DFT results

Within vdW-DF, Cd2SSe [P4/nmm] is found to have a mean atomic volume of 23.7 Å^3/atom.
Ba₃ZrPb₂O₉ [P-3m1, No. 164] was studied in DFT (PBEsol) (remark: doubtful), where its m_h* (harmonic average over directions) equals 1.159 m_0.
Experiment gives unstrained CdTe (F-43m) a highest zone-centre phonon of 141 cm⁻¹ (Raman scattering). hexagonal CdTe (+1% biaxial strain in the (0001) plane) was studied in Stillinger-Weber (force field) (remark: without LO-TO splitting), where its ω_max(Γ) equals 202 1/cm.
Within MACE-MPA-0 (machine-learned potential), HfSnSi₂O₈ [I-4m2, No. 119] is found to have a bulk modulus of 205 GPa.
Within optB88-vdW, ReMoS2Te2 [P3m1] (+1% biaxial strain in the (0001) plane) is found to have a calculated band-gap energy of 0.00 eV.
Within DFT (PBE), Li₂V₄O₁₁ [C2/m, No. 12] is found to have an enthalpy of formation of -2.31 eV atom⁻¹.
Within GLLB-SC, B2NAs [P-6m2] is found to have a calculated band-gap energy of 0.58 eV.
BaFe3Mn4O12 [Im-3] was studied in PBE+U, where its a equals 7.581 Å.
Within DFT (PBEsol), MgCd2ZnSe4 [Pm] is found to have an effective mass of electrons of 0.10 m_0.
Within r2SCAN meta-GGA, Pb2Bi [P6/mmm] (remark: doubtful) is found to have a DOS near E_F (about ±0.2 eV) of 0.670 states/eV per atom and a Fermi-surface average of v_F of 9.622 10⁵ m/s.
Within DFT (PBE), VNbO₄ [Cmmm, No. 65] is found to have an a of 6.624 Å, a unit-cell edge length b of 6.730 Å, a cell length c of 3.002 Å, a D_calc of 5.157 g/cm³, an average nearest-neighbor distance ⟨d_NN⟩ of 2.000 Å and a smallest first-neighbour distance of vanadium of 1.990 Å.
Within r²SCAN+D3(BJ), NbReS2Se2 [P-6m2] (-3% biaxial strain in the (0001) plane) is found to have an a of 3.250 Å, a cell length c of 12.34 Å, a D_calc of 7.377 g/cm³, an average nearest-neighbor distance ⟨d_NN⟩ of 2.470 Å, a smallest first-neighbour distance of sulfur of 2.384 Å and a distance from sulfur to the furthest atom in its first coordination sphere of 2.384 Å.
Measurements on GaSe (phase not stated) find a hole mass of 0.5 m_e (density-of-states, approximate value, p-type, Hall constant). 3R-GaSe (+2% biaxial strain in the (0001) plane, other dimensions held) was studied in PBE+D3(BJ), where its m_h* (harmonic average over directions) equals 0.149 m_0, its elastic strain energy equals 6.293 meV/atom and its average of the two in-plane principal stresses (tension taken as positive) equals 2.127 GPa.
Sn₂GeSiS₈ [Pmmm, No. 47] was studied in SevenNet-0 (machine-learned potential) (remark: doubtful: it relaxed to a cell whose proportions differ from the given one's by over 8%), where its mean atomic volume equals 23.3 Å^3/atom.
Measurements on AgGaS2 (I-42d) find a band gap of 2.73 eV (chalcopyrite, 300 K). Within r²SCAN+rVV10, chalcopyrite AgGaS2 [I-42d] is found to have a calculated band-gap energy of 1.32 eV.
Within DFT (PBE), spinel MgGa2O4 [Fd-3m] (-3% biaxial strain in the (001) plane) is found to have an elastic strain energy of 12.39 meV/atom and an average of the two in-plane principal stresses (tension taken as positive) of -6.239 GPa.
Rb₄AgFeF₈ [C2/m, No. 12] was studied in SevenNet-l3i5 (machine-learned potential) (remark: not the ground state), where its frequency of the lowest Γ-point optical mode (negative values denote imaginary frequencies) equals 25.78 1/cm.
TaNbCN [P3m1, No. 156] was studied in r2SCAN meta-GGA, where its enthalpy of formation equals -0.52 eV atom⁻¹.
Within DFT (PBEsol), Zr3ScN [Pm-3m] (at 1.5 GPa) is found to have a DOS near E_F (about ±0.2 eV) of 0.908 states/eV per atom.
SrMnCu₉P₄ [C2/m, No. 12] was studied in DFT (PBE), where its total magnetic moment per atom equals 0.00 μ_B/atom.
Within revPBE, a sheet of NiO is found to have an E_vac − E_F of 4.75 eV.
Within DFT (PBEsol), Li₄Ag₂ZnSn [R3m, No. 160] is found to have an enthalpy of formation of -0.30 eV atom⁻¹.
Within HSE06 hybrid DFT, AgAuS [Cmcm, No. 63] is found to have a calculated band-gap energy of 0.85 eV.
In the lab, K3Sb (cubic, Fm-3m) shows a band gap of 1.4 eV (p-type photocathode). Within HSE06@PBE, cubic K3Sb [Fm-3m] (at 3 GPa) is found to have a calculated band-gap energy of 2.44 eV.
InPN₂ [P3m1, No. 156] (on the lattice of InBN2) was studied in DFT-LDA, where its DOS near E_F (about ±0.2 eV) equals 0.474 states/eV per atom and its Fermi-surface average of v_F equals 3.149 10⁵ m/s.
Within DFT (PBEsol), Zr₄Al₂SbP [Pm, No. 6] is found to have a smallest first-neighbour distance of phosphorus of 2.510 Å and a distance from phosphorus to the furthest atom in its first coordination sphere of 2.954 Å.
Within DFT (PBEsol), CoPtNi [P3m1] (+1.5% uniaxial strain along [11-20], other dimensions held) is found to have an average nearest-neighbor distance ⟨d_NN⟩ of 2.487 Å, a smallest first-neighbour distance of nickel of 2.416 Å and a distance from nickel to the furthest atom in its first coordination sphere of 2.660 Å.
Within DFT (PBEsol), TiPtSi [Pnma, No. 62] (+2% biaxial strain in the (001) plane) is found to have a calculated band-gap energy of 0.00 eV.
PtPdSi₂ [Pmn2₁, No. 31] (on the lattice of PtNiSi2) was studied in DFT (PBEsol), where its DOS near E_F (about ±0.2 eV) equals 0.218 states/eV per atom.
CrB-type MoB (at 5 GPa) was studied in rSCAN, where its DOS near E_F (about ±0.2 eV) equals 0.413 states/eV per atom and its Fermi-surface average of v_F equals 6.151 10⁵ m/s.
Within PBE0, KScSn₂O₆ [Amm2, No. 38] is found to have a calculated min. direct gap of 4.616 eV.
Within PET-OMat-S (machine-learned potential), Mg₆Zn₂BN [P4/mmm, No. 123] is found to have an enthalpy of formation of -0.04 eV atom⁻¹.